CoC2N2S2, sheet by GGA-PBEsol => magnetic moment 0.1 μB/atom
tetragonal Sr2AlTaO6 (P4/mmm), +1% [100] uniaxial strain, lateral dimensions fixed by vdW-DF-cx => calculated E_gap 1.1 eV
monoclinic Ge3Si (C2/m), +0.8% (100) biaxial strain by GFN1-xTB (tight binding) (remark: doubtful: the gap is so narrow that the bands may be crossed or inverted) => calculated E_gap 0.1 eV
baddeleyite TiO2, shear strain of +3% between the [001] and [010] directions by CHGNet 0.3.0 (machine-learned potential) => strain energy Es 0.809 meV per atom, shear stress σs 0.754 GPa
monoclinic Na2H2SbCl (Pm), P = 4 GPa by GGA-PBE (remark: doubtful) => hole effective mass (harmonic mean over directions) 0.772 mₑ
orthorhombic GaBNSb (Pmm2), P = 1.5 GPa by rev-vdW-DF2 => density of states N(E) averaged over approximately EF ± 0.2 eV 0.229 states/eV per atom
rhombohedral BiRu2AsO6 (R3), +0.5% (0001) biaxial strain by GGA-PBEsol => (0001) out-of-plane strain -0.607 %
monoclinic SnGe4Te5 (Cm), +1.2% [100] uniaxial strain by PET-OMAD-S (machine-learned potential) => strain energy Es 0.433 meV per atom, uniaxial stress (tension positive) 0.394 GPa
wurtzite InP (P63mc), -0.8% [1-100] uniaxial strain by Vashishta (force field) => average volume per atom 26 A^3/atom; vs experiment: unstrained InP (F-43m): volume = 25.41 Å³/atom (diffraction)
B2 CoAl (Pm-3m) by r2SCAN meta-GGA => average volume per atom 11 A^3/atom
HfPtS4 (P2/m) by PBE+D3(BJ) => heat of formation -1.0 eV per atom
monoclinic Cs2Zn2Sb2SeS5 (Cm) by DFT-LDA => heat of formation -0.8 eV per atom
R8 Ge (R-3) by GGA-PBEsol (remark: without LO-TO splitting) => highest-frequency Γ mode without LO–TO splitting 270 1/cm; vs experiment: Ge (diamond, Fd-3m): highest zone-centre phonon = 300.7 cm⁻¹ (single crystal, 298 K, Raman scattering)
orthorhombic SnZnTe2 (Pmn21) by rev-vdW-DF2 => hole effective mass (harmonic mean over directions) 0.401 mₑ
tetragonal CuO (P42/mmc), +1.2% [001] uniaxial strain by DFT-LDA => density of states N(E) averaged over approximately EF ± 0.2 eV 0.537 states/eV per atom, average Fermi velocity 3.108 10⁵ m/s, strain energy Es 1.168 meV per atom, uniaxial stress (tension positive) 2.953 GPa
orthorhombic MnCoPt3Ni3 (Pmm2) by GGA-PBE => average volume per atom 13 A^3/atom
BiVBr6, sheet, uniaxial Δa/a0 = +2%, with a the shortest lattice vector by GGA-PBEsol => largest local spin magnetic moment μ_spin 1.873 Bohr magnetons
trigonal WSSe (P-3m1), +0.75% [11-20] uniaxial strain by CHGNet 0.3.0+D3(BJ) (machine-learned potential) (remark: without LO-TO splitting) => highest-frequency Γ mode without LO–TO splitting 385 1/cm; vs experiment: WSSe (P3m1): highest zone-centre phonon = 422 cm⁻¹ (film, 1 layer, 10 K, Raman)
rhombohedral Zr2Nb2WC5 (R-3m) by GGA-PBE => density of states N(E) averaged over approximately EF ± 0.2 eV 0.318 states/eV per atom
Al4TeSe2S (P3m1) by DFT-LDA => calculated minimum direct band gap 1.048 eV
orthorhombic K2PtSeS (Pmmm), -2.4% biaxial strain in (001), no Poisson relaxation by RPBE => calculated E_gap 1.1 eV
tetragonal Nb3RuCN2 (I4mm), P = 6 GPa by rVV10 => density of states N(E) averaged over approximately EF ± 0.2 eV 0.579 states/eV per atom
orthorhombic Ru3Co4Ni (Amm2), same cell size and shape as Fe3Co4Ni by rSCAN => density of states N(E) averaged over approximately EF ± 0.2 eV 0.813 states/eV per atom, spin polarization near the Fermi level 4.15 %, largest local spin magnetic moment μ_spin 1.722 Bohr magnetons
tetragonal ScInN2 (P4/nmm) by PET-OMAD-S (machine-learned potential) => average volume per atom 12 A^3/atom